Computed values

Q: What does DFT (LDA) give for cinnabar-type cadmium telluride [P3₁21] (+1% [11̄00] uniaxial strain) (remark: without LO-TO splitting)?
A: The highest zone-center phonon frequency is 177 cm-1.
Experimentally, unstrained CdTe (F-43m) has a highest zone-centre phonon of 141 cm⁻¹ (Raman scattering).

Q: What does DFT (r2SCAN) give for AgCuZnPbSe₄ [I4̄] (remark: without LO-TO splitting)?
A: The highest zone-center phonon frequency is 203 cm-1.

Task: estimate the DFT (r2SCAN) result for orthorhombic platinum silicide (-1% [001] uniaxial strain) (remark: without LO-TO splitting).
Answer: highest zone-center phonon frequency 414 cm-1

Task: estimate the r²SCAN+D3(BJ) result for Hf2Sn3S10 [P-3m1] (remark: without LO-TO splitting).
Answer: highest zone-center phonon frequency 366 cm-1

Q: What does DFT (r2SCAN) give for MgHf₃N₄ [Pm3̄m] (applied [001]–[110] shear of +2.4%) (remark: without LO-TO splitting)?
A: The highest zone-center phonon frequency is 550 cm-1.

Task: estimate the PET-OMAD-S+D3(BJ) (machine-learned potential) result for Tl₂Ga₃P₃S₃ [Pm] (fixed Tl₂In₃P₃S₃ cell) (remark: without LO-TO splitting).
Answer: highest zone-center phonon frequency 362 cm-1

Task: estimate the DFT (r2SCAN) result for Cd2Hg2ZnS5 [R3m] (+1.5% biaxial strain in the (0001) plane) (remark: without LO-TO splitting).
Answer: highest zone-center phonon frequency 318 cm-1

Task: estimate the optB88-vdW result for Cs₂LiRhF₆ [P3̄m1] (remark: without LO-TO splitting).
Answer: highest zone-center phonon frequency 566 cm-1